Simulation summary

vdW-DF3-opt2 gives TaV2Si6 [No. 21] (+3% biaxial strain parallel to (001)) a calculated electronic band gap of 0.0 eV.
HSE06 gives HfReSe3Te [No. 156] a calculated electronic band gap of 0.0 eV.
TPSS gives La2CrCu3P4 [No. 115] a calculated electronic band gap of 0.0 eV.
rVV10 gives Na2H16SO12 [P-1] (+0.75% biaxial strain in the (001) plane) a calculated electronic band gap of 4.9 eV.
HSE06 gives LaSc3As4Se4 [No. 6] a calculated electronic band gap of 0.4 eV.
HSE06 gives Cu4LiAl [No. 12] (uniaxial strain ∥ [001]: +1%) a calculated electronic band gap of 0.0 eV.
PBEsol predicts that SrTaNO2 [No. 46] (-4.5% biaxial strain in (001), no Poisson relaxation) has a calculated electronic band gap of 1.0 eV. As measured, unstrained SrTaNO2 (I4/mcm) has an optical gap of 2.1 eV (powder, diffuse reflectance onset).
PBEsol+DMFT predicts that Ba6Ni5O15 [R32] (at 3 GPa) has a calculated electronic band gap of 0.8 eV.
GW (G₀W₀@r2SCAN) predicts that TeAsI [No. 11] has a calculated electronic band gap of 1.4 eV.
r2SCAN+D3(BJ)-ATM+SOC predicts that Y5HfN6 [No. 12] (external pressure of 15 GPa) has a calculated electronic band gap of 0.0 eV.
r²SCAN gives LaZrO2 [No. 166] a calculated electronic band gap of 0.0 eV.
MS-B86bl gives Lu4ScTl5 [No. 123] a calculated electronic band gap of 0.0 eV.
BEEF-vdW gives La2BiTe [No. 67] a calculated electronic band gap of 0.0 eV.
r²SCAN predicts that Ti3Co5Al2 [P4/mmm] (+2.4% biaxial strain in the (001) plane, other dimensions held) has a calculated electronic band gap of 0.0 eV.
HSE06 gives BaGa2Se4 [No. 66] a calculated electronic band gap of 2.9 eV.
PBEsol predicts that TiRu4Al3 [No. 63] (remark: doubtful: it relaxed to a cell whose proportions differ from the given one's by over 8%) has a calculated electronic band gap of 0.0 eV.
HSE06 predicts that Zr6FeHg5 [No. 71] has a calculated electronic band gap of 0.0 eV.
HSE06 predicts that Sc2Rh4TlAl [No. 123] has a calculated electronic band gap of 0.0 eV.
HSE06 predicts that ZrIr6Al [P4/mmm] (-2% uniaxial strain along [001]) has a calculated electronic band gap of 0.0 eV.
PBEsol+DMFT gives FeBi2F8 [No. 12] (+1% biaxial strain parallel to (001)) a calculated electronic band gap of 3.2 eV.
AM05 predicts that Sn4Ta4TeSe3 [No. 107] (+2% biaxial strain parallel to (001)) has a calculated electronic band gap of 0.0 eV.
GFN1-xTB (tight binding) predicts that pyrite-type SiN2 (-2.4% biaxial strain parallel to (001)) has a calculated electronic band gap of 7.0 eV.
PBE0 gives WSnO4 [No. 52] (under +1.2% shear between [010] and [001]) (remark: doubtful: the differences between the cells may be largely numerical noise or rounding) a calculated electronic band gap of 2.8 eV. Measurements on unstrained WSnO4 (α (orthorhombic), Pnna) find a band gap of 1.7 eV (indirect, approximate).
GLLB-SC gives zinc-blende CdSe [F-43m] (+2.25% uniaxial strain along [111]) a calculated electronic band gap of 1.3 eV. Experiment gives unstrained CdSe (zincblende, F-43m) a band gap of 1.7 eV (300 K).
M06 predicts that MoO3 [No. 63] has a calculated electronic band gap of 2.0 eV. In experiments on MoO3 (orthorhombic alpha-MoO3, Pnma), the band gap is 3.2 eV.
PBEsol+SOC gives U2Fe3Si [P63/mmc] a calculated electronic band gap of 0.0 eV.
PBEsol predicts that HfTa2C [No. 65] has a calculated electronic band gap of 0.0 eV.
HSE06 predicts that YRu [No. 221] (uniaxial strain ∥ [111]: -1.5%) has a calculated electronic band gap of 0.0 eV.
GW (G₀W₀@r2SCAN) gives Sn3Si2GeN8 [Cm] (at 2.5 GPa) a calculated electronic band gap of 2.4 eV.
rVV10 predicts that SbS [No. 216] has a calculated electronic band gap of 0.0 eV.
DSH gives Rb4HfS4 [I-42m] (at 2 GPa) a calculated electronic band gap of 5.0 eV.
vdW-DF3-opt2 predicts that SrIrGe3 [No. 107] has a calculated electronic band gap of 0.0 eV.